Calculated properties

compound  symmetry  system  functional  remark  average volume per atom [Å3/atom]  observed
monoclinic ZrTaW2C4  C2/m  external pressure of 1.5 GPa  MACE-MPA-0 (machine-learned potential)  -  11.2  -
trigonal TaHf2S2Se4  P3m1  -  rev-vdW-DF2  -  22.8  -
tetragonal IrPdGe  P4/nmm  +1% (100) biaxial strain  DFT (PBEsol)  -  15.5  -
orthorhombic Ge3N  Cmmm  -  optPBE-vdW  -  36.4  -
tetragonal ScCu4Sb2  P42/mnm  -  DFT (PBEsol)  -  16.5  -
Pd7In  I4/mmm  at 2.5 GPa  MACE-MPA-0 (machine-learned potential)  -  15.7  -
tetragonal Zr5Ni2Rh  P-4m2  -  SevenNet-0 (machine-learned potential)  -  18.2  -
C6I6  P21/c  -  rVV10  -  25.0  volume = 25.07 Å³/atom (100 K, diffraction)
Ti3NbC2N2  R-3m  -  GFN1-xTB (tight binding)  -  9.1  -
tetragonal VAg3  I4/mmm  -  SevenNet-l3i5 (machine-learned potential)  not the ground state  17.5  -
MnFe14Si  Cmmm  +0.75% uniaxial strain along [100]  DFT (PBEsol)  -  10.8  -
LaAgO3  Pm-3m  -  vdW-DF-cx  -  13.5  -
monoclinic Cu5Co3Ni6  Cm  -  EAM (force field)  -  11.4  -
VTiSi4  F222  +3% biaxial strain in the (001) plane  DFT (r2SCAN)  -  13.9  -
CO2  Pbcn  -  r2SCAN+rVV10  -  13.2  CO2 (Pa-3): volume = 14.82 Å³/atom (150 K, diffraction)
InGaS3  R3m  -  rev-vdW-DF2  -  20.7  -
Cr2Mn  C2/m  -3% biaxial strain in the (010) plane  PET-OMat-S (machine-learned potential)  -  10.9  -
rhombohedral ZnB2SiO6  R-3  -  DFT (PBEsol)  -  8.2  -
trigonal Na2LiTiCl6  P-3m1  -  DFT (PBEsol)  -  24.4  -
β-silver bismuth selenide  -  external pressure of 1.5 GPa  DFT (r2SCAN)  -  24.3  AgBiSe2 (R-3m) at ambient pressure: volume = 24.77 Å³/atom (diffraction)
orthorhombic PtAgCuAl  Pmmm  +0.8% (001) biaxial strain  EAM (force field)  doubtful: it relaxed to a cell whose proportions differ from the given one's by over 8%  14.7  -
Sc3ZrNi2  P4/mmm  -  DFT (r2SCAN)  -  18.3  -
LaCuAuGa2  I-4m2  -  vdW-DF3-opt1  -  19.4  -
tetragonal Ni2AuZn  I4/mmm  -  r2SCAN-L  -  13.2  -